Simulation summary

1. rock-salt zinc sulfide (Fm-3m, No. 225): HSE computed least direct gap 3.41 eV, density 4.94 g/cm³; vs observed: ZnS (phase not stated): density 4.09 g/cm³ (Irtran 2); ZnS (zinc blende, F-43m): band gap 3.68 eV (direct, bulk)
2. rhombohedral copper cobalt fluoride CuCoF6 (R-3, No. 148): r²SCAN bulk modulus 61 GPa
3. orthorhombic ReI2Cl2 (Fdd2, No. 43): HSE computed band gap 1.91 eV
4. orthorhombic rubidium mercury telluride Rb2Hg3Te4 (Ibam, No. 72): GGA-PBE density 6.04 g/cm³, energy above competing phases 12 meV/atom, cohesive energy 1.80 eV/atom
5. orthorhombic barium calcium antimonide BaCaSb (Pnma, No. 62): r²SCAN+rVV10 formation energy -1.08 eV per atom
6. gaspéite (nickel carbonate): PBE, unrelaxed mean altermagnetic splitting in PBE 0.049 eV, largest altermagnetic splitting in PBE 0.32 eV, largest site moment in PBE 1.54 μB
7. LiYPtSn (F-43m): GGA-PBE density 8.89 g/cm³, cohesive energy 4.54 eV/atom
8. orthorhombic perovskite barium hafnium sulfide: r²SCAN+rVV10 density 5.62 g/cm³, energy above competing phases -28 meV/atom, cohesive energy 5.79 eV/atom
9. cubic sodium manganese iron hydride Na2MnFeH6 (Fm-3m, No. 225): GGA-PBE density 3.08 g/cm³, energy above competing phases 84 meV/atom, cohesive energy 2.48 eV/atom
10. triclinic Cs3NiO2(O2)2 (P-1, No. 2): r²SCAN+U density 3.46 g/cm³, energy above competing phases 40 meV/atom
11. rhombohedral Ba2Si5N8 (R3m, No. 160): r²SCAN bulk modulus 134 GPa
12. tetragonal niobium rhodium boride Nb2Rh6B (P4/mmm, No. 123): r²SCAN volume 13.8 Å³ per atom
13. trigonal chromium molybdenum chloride CrMoCl6 (P-31m, No. 162): GGA-PBE volume 31.8 Å³ per atom
14. orthorhombic KMnF4 (potassium tetrafluoromanganate(III)) (Cmc2_1, No. 36): r²SCAN+U largest atomic moment 3.23 μB, magnetisation 0.00 T, lead of parallel spins over the best other order -10 meV per magnetic atom; vs observed: KMnF4 (phase not stated): ordered moment 3.06 μB (for Mn, 1.6 K, neutron powder diffraction)
15. hexagonal LaPtBe4 intermetallic (P-6m2, No. 187): r²SCAN formation energy -0.23 eV per atom
16. rhombohedral Bi2Ge3Te6 (R3m, No. 160): r²SCAN+rVV10 volume 30.3 Å³ per atom; vs observed: volume 28.37 Å³/atom (diffraction)
17. monoclinic Hf5Sn2Te2S10 (C2/m, No. 12): r²SCAN+rVV10 density 6.00 g/cm³, energy above competing phases 83 meV/atom, cohesive energy 5.41 eV/atom
18. trigonal potassium technetium thallium hydride KTcTlH9 (P3m1, No. 156): r²SCAN Bader charge of H -0.27 e
19. orthorhombic sodium iron oxide Na3FeO2 (Ibam, No. 72): r²SCAN formation energy -1.21 eV per atom
20. triclinic strontium zirconium chloride Sr2ZrCl8 (P-1, No. 2), species: H2O: r²SCAN+rVV10 energy given off on taking up H2O 0.94 eV per molecule, mass that the first step takes up as H2O 9.8 %
21. U3Zr2Ir15 (P4/mmm): r²SCAN volume 15.9 Å³ per atom
22. Sr2FeCrO6 (Fm-3m): r²SCAN density 5.56 g/cm³, energy above competing phases 67 meV/atom, cohesive energy 5.33 eV/atom, states at Fermi level 0.51 per eV per atom
23. hexagonal thallium molybdenum telluride TlMo3Te3 (P6_3/m, No. 176): r²SCAN density 7.76 g/cm³, energy above competing phases -93 meV/atom, cohesive energy 4.04 eV/atom
24. hexagonal BP (boron phosphide) (P6_3/mmc, No. 194): r²SCAN magnetic moment 0.00 μB per atom
25. orthorhombic niobium nickel boride NbNiB (Pnma, No. 62): r²SCAN density 8.21 g/cm³, energy above competing phases -14 meV/atom, cohesive energy 6.38 eV/atom, states at Fermi level 0.13 per eV per atom
26. monoclinic Na3Mg2SbO6 (C2/m, No. 12): r²SCAN formation energy -2.25 eV per atom
27. cubic ScIrZn2 intermetallic (Fm-3m, No. 225): GGA-PBE volume 15.4 Å³ per atom
28. LiGaGe2 (C2221): HSE computed band gap 0.48 eV
29. monoclinic BiCrO3 (bismuth chromite) (C2/c, No. 15): r²SCAN formation energy -1.84 eV per atom
30. cubic cobalt beryllium silicide CoBe4Si (F-43m, No. 216): GGA-PBE magnetic moment 0.00 μB per atom
31. GdFeO3-type lanthanum titanium trioxide: r²SCAN+U largest altermagnetic splitting 0.02 eV, mean altermagnetic splitting 0.008 eV, lead of the best altermagnetic order over the best other 2.3 meV per magnetic atom
32. rhombohedral Gd3Pd4 intermetallic (R-3, No. 148): r²SCAN volume 21.1 Å³ per atom